Simulation summary

La5Mn3N8 (space group Pmmm, orthorhombic) was studied in DFT (r2SCAN), where its bulk elastic modulus equals 148 GPa.
ε-cobalt monosilicide was studied in DFT (r2SCAN), where its magnetic moment per atom equals 0.00 μB per atom.
A (10-11) slab of Hf3O (space group R-3c, rhombohedral) was studied in DFT (PBEsol), where its workfunction equals 3.30 eV.
InIrO (space group P-3, trigonal) was studied in DFT (r2SCAN), where its density ρ equals 12.16 g cm⁻³, its formation energy ΔE_cp relative to the most competing phases equals 105 meV atom⁻¹ and its density of states at the Fermi level equals 0.33 per eV per atom.
Within revTPSS, BaFeZnAs2 (space group P4/nmm) is found to have a formation energy from the elements of -0.63 eV atom⁻¹.
Within PET-OMat, harmonic, on a structure that the potential relaxed and DFT didn't, O5RuSr3 (space group P4/mbm, tetragonal) is found to have a frequency of the softest zone-centre optic mode with a machine-learning interatomic potential (negative when imaginary) of 84 cm-1, a maximum phonon frequency at Γ from a machine-learned interatomic potential (no NAC) of 696 cm-1, a lowest cell-doubling zone-boundary phonon frequency (MLIP, imaginary modes shown as negative) of 52 cm-1, a largest imaginary phonon frequency from a machine-learning potential (given as negative, 0 if none) of 0 cm-1, a MLIP maximum phonon frequency of 696 cm-1 and an average phonon frequency from a machine-learning interatomic potential of 260 cm-1.
A (01-1) slab of Cs8FN9O5Se (space group P1, triclinic) was studied in r2SCAN+rVV10 (remark: perhaps lowered by a distortion), where its surface energy σ equals 0.25 J m-2.
Within r2SCAN+rVV10, SiO2 (silicon dioxide) (space group I-42d, tetragonal) is found to have a mean atomic volume of 14.4 A^3/atom. Experimentally, SiO2 (P3221) has a volume of 13.03 Å³/atom (diffraction).
Within r2SCAN+U, Al2CaMnO6 (space group P21/c, monoclinic) is found to have a mean atomic volume of 9.8 A^3/atom.
Within DFT (r2SCAN), Ga3O6Zr (space group P21/c, monoclinic) is found to have a mean atomic volume of 11.2 A^3/atom.
MnNTi (space group P4/mmm, tetragonal) was studied in DFT (r2SCAN), where its density ρ equals 5.70 g cm⁻³, its formation energy ΔE_cp relative to the most competing phases equals 63 meV atom⁻¹, its crystal binding energy relative to isolated atoms equals 5.47 eV atom⁻¹ and its density of states at the Fermi level equals 0.37 per eV per atom.
GeS6W2 (space group P-3m1, trigonal) was studied in r2SCAN+rVV10, where its formation energy from the elements equals -0.67 eV atom⁻¹.
MnMo2W2 (space group Cmme, orthorhombic) was studied in DFT (r2SCAN) (remark: the magnetic order is undecided), where its largest atomic magnetic moment equals 3.69 μ_B, its magnetic polarization J equals 0.00 T, its modulus of the electron spin polarization P(E_F) equals 0.00 % and its magnetic energy difference ΔE = E_other − E_FM (lowest-energy other order) equals -137 meV per magnetic atom.
Within r2SCAN+rVV10, O7RuV2 (space group Imma, orthorhombic) is found to have a magnetic moment per atom of 0.00 μB per atom.
Within hybrid DFT (HSE06), CuLa2O6Ti (space group C2/c, monoclinic) is found to have a formation energy from the elements of -2.90 eV atom⁻¹.
BiCaNaO4 (space group P4122, tetragonal) (metal: Na, role: anode) was studied in DFT (r2SCAN), where its average voltage vs. Na down to 0.05 V equals 0.94 V, its sodium storage capacity with a lower cutoff voltage of 0.05 V equals 638 mAh/g and its volume change on Na uptake down to 0.05 V equals 153 %.